According to MACE-MPA-0+D3(BJ) (machine-learned potential), In$_{2}$GeSnO$_{7}$ (space group Cm, #8) has an average volume per atom of 14 Å³/atom.
At the HSE06@PBE level, Ge$_{2}$N$_{2}$O (space group Cmc2$_{1}$, #36) shows a calculated energy band gap of 4.3 eV.
At the r2SCAN level, TiWC (space group P3m1) (-1% biaxial strain in the (10-10) plane) shows an electronic density of states near the Fermi level (within about 0.2 eV) of 0.250 states/eV per atom, a mean magnitude of the group velocity on the Fermi surface of 2.364 10⁵ m/s, an E$_{strain}$ of 4.135 meV atom⁻¹ and a mean in-plane stress σ$_{∥}$ (positive = tensile) of -5.095 GPa.
According to PBE+U, Li$_{5}$Sn$_{2}$Mn$_{5}$O$_{12}$ (space group C2, #5) has an average volume per atom of 11 Å³/atom.
According to MACE-MPA-0+D3(BJ) (machine-learned potential), cubic perovskite BaZrO$_{3}$ (under biaxial strain of +2% in the (110) plane) has an E$_{strain}$ of 10.66 meV atom⁻¹ and a mean in-plane stress σ$_{∥}$ (positive = tensile) of 5.452 GPa.
At the r²SCAN+D3(BJ) level, BaAlSiH (space group P3m1) shows a calculated smallest direct gap of 1.431 eV.
At the PBEsol level, Zn3HgSe4 (space group Pm) shows a formation energy from the elements of -0.5 eV/atom.
At the PBE+D3(BJ) level, AuBiSbCl (space group R3m) (at 1 GPa) shows an average volume per atom of 32 Å³/atom.
At the SevenNet-l3i5 (machine-learned potential) level, monoclinic ZrO$_{2}$ (space group P2$_{1}$/c, #14) (under biaxial strain of +2.25% in the (001) plane) shows an E$_{strain}$ of 13.27 meV atom⁻¹ and a mean in-plane stress σ$_{∥}$ (positive = tensile) of 7.551 GPa.
At the PBE level, AuCu3-type LaBi$_{3}$ shows a density ρ of 10.04 g/cm3, a mean nearest-neighbour distance of 3.551 Å, a lattice constant a of 5.022 Å and a Bi-site bond length averaged over the 12 nearest neighbours of 3.551 Å. Measurements on it find a = 4.99 Å.
According to PBEsol, La2TiVO6 (space group Fm-3m) (remark: doubtful) has an average volume per atom of 12 Å³/atom.
At the PET-OMat-S (machine-learned potential) level, FeCoPtNi (space group Pmmm, #47) (uniaxially strained by -0.5% along [010]) shows an average volume per atom of 12 Å³/atom.
According to PBE, a sheet of ZrTe2 (+0.5% uniaxial strain along a shortest lattice vector) has a work function Φ of 4.9 eV.
At the SevenNet-l3i5 (machine-learned potential) level, K2NiO2 (space group I4/mmm) (-2.4% biaxial strain in the (001) plane) shows an E$_{strain}$ of 4.340 meV atom⁻¹ and a mean in-plane stress σ$_{∥}$ (positive = tensile) of -1.416 GPa.
According to PET-MAD-S 1.6 (machine-learned potential), NaAgCl$_{2}$ (space group P4/mmm, #123) has a C44 of 9.84 GPa, a Poisson's ratio ν$_{H}$ in the Hill approximation of 0.350, a polycrystalline longitudinal elastic wave velocity v$_{l}$ of 3.846 km/s, a transverse wave speed c$_{T}$ in a polycrystalline solid of 1.846 km/s and a Θ$_{D}$ (elastic) of 221.2 K.
At the PBEsol level, WMo$_{2}$ (space group P$\bar{3}$m1, #164) (uniaxially strained by +2.4% along [0001]) shows a lowest optical phonon frequency at Γ (imaginary shown as negative) of 182.0 1/cm.